DFT results

Formula  Space group  Method  Elastic constant C33 [GPa]  Elastic constant C44 [GPa]  Elastic constant C66 [GPa]  measured
orthorhombic YTiO3  -  DFT (PBE)  287  66.0  92.4  -
Be4Si2O7(OH)2  Cmc21  HSE06+D3  240  98.6  66.2  -
ZB InAs  -  HSE06 hybrid DFT  83.9  39.4  39.4  C44 39.59 GPa (single crystal, 293 K)
cubanite (CuFe2S3)  -  PBE0  103  23.4  18.5  -
hcp Tb  -  revPBE+D3  86.5  22.8  25.9  C33 74.4 GPa (hexagonal, single crystal, 298 K), C44 21.6 GPa (295 K, measured values compiled by Hearmon)
rocksalt CsH  -  DFT (PBEsol)  26.5  5.4  5.4  -
rock-salt YbS  Fm-3m  RPBE  135  36.1  36.1  -
NaCl-type YbSe  -  DFT (PBEsol)  160  30.7  30.7  -
B1 PbSe  -  revTPSS  132  15.4  15.4  C44 15.9 GPa (300 K)
uvarovite garnet Ca3Cr2Si3O12  -  vdW-DF2  270  77.1  77.1  C44 84 GPa (uvarovite, garnet, single crystal, 298 K)
dhcp La  P63/mmc  DFT (PBEsol)  60.1  15.8  17.9  -
C14 TiCr2  P63/mmc  rev-vdW-DF2  299  54.7  86.8  -
zincblende AlAs  F-43m  AM05  107  52.2  52.2  C44 57.2 GPa (zinc blende, 300 K)
orthorhombic CaZrO3  Pnma  DFT (PBE)  251  79.3  88.2  -
antifluorite Mg2Sn  Fm-3m  HSEsol  89.2  38.9  38.9  C44 36.6 GPa
NaVSi2O6  C2/c  LAK  299  71.6  102  -